Calculated properties

Q: What does r2SCAN meta-GGA give for Zr2ON2 (C2/m, monoclinic)?
A: The shear elastic modulus is 93 GPa and the Young's modulus is 245 GPa.

Q: What does r2SCAN+U give for Li5Cu2Fe5O12 (C2, monoclinic)?
A: The site magnetic moment (max.) is 3.97 Bohr magnetons, the net magnetization is 0.00 T and the energy of the lowest non-ferromagnetic order relative to the ferromagnetic state is -56 meV per magnetic atom.

Task: estimate the r2SCAN meta-GGA result for Ni2Ga2Si (P-3m1, trigonal).
Answer: ΔE_f -0.40 eV/atom

Q: What does r2SCAN+rVV10 give for BeSiAsP (Cc, monoclinic)?
A: The shear elastic modulus is 70 GPa and the Young's modulus is 168 GPa.

Task: estimate the r2SCAN+U result for Sr2MnMoO6 (P21/c).
Answer: site magnetic moment (max.) 4.16 Bohr magnetons, net magnetization 0.00 T and energy of the lowest non-ferromagnetic order relative to the ferromagnetic state -14 meV per magnetic atom
In the lab, Sr2MnMoO6 (P21/c) shows an ordered moment of 4.17 μB (for Mn, 1.8 K, neutron powder diffraction).

Task: estimate the HSE06 hybrid DFT result for Ca2BiMnO6 (Cmc2_1, orthorhombic).
Answer: E (HSE06) 76 GPa, shear elastic modulus 29 GPa, incompressibility 62 GPa, G_min 9.9 GPa and universal anisotropy index 2.428

Task: estimate the PBEsol+DMFT at 600 K with a fixed double counting, paramagnetic result for Hf2TiN (Immm).
Answer: paramagnetic DMFT band gap 0.0 eV, m*/m_band (DMFT) 1.09, linear specific-heat coefficient γ (DMFT, per f.u.) 5.3 mJ/(mol K²), maximum DMFT instantaneous local moment √⟨m_z²⟩ 1.54 Bohr magnetons and largest long-lived local moment along one axis in paramagnetic DMFT 0.11 Bohr magnetons

Task: estimate the r2SCAN+rVV10 result for the (010) Ba2CdAs2 surface (Cmc2_1, orthorhombic).
Answer: E_surf 0.76 J m⁻²

Task: estimate the r2SCAN meta-GGA result for TaAg2 (P6/mmm, hexagonal).
Answer: density 12.90 g/cm^3, decomposition energy ΔE_d (compound minus competing phases) 369 meV/atom, atomization energy per atom 4.18 eV/atom and Fermi-level density of states 0.23 per eV per atom

Task: estimate the r2SCAN meta-GGA result for L12 MnZn3 (Pm-3m).
Answer: mean atomic volume 13.8 Å³ per atom
Experiment gives it a volume of 14.38 Å³/atom (diffraction).

Task: estimate the r2SCAN meta-GGA result for Sc2WO6 (P4_2/mnm, tetragonal).
Answer: magnetization M 0.00 Bohr magnetons per atom

Task: estimate the HSEsol result for ordered Ga0.25Al0.75Sb (P-43m, cubic).
Answer: ΔE_f -0.25 eV/atom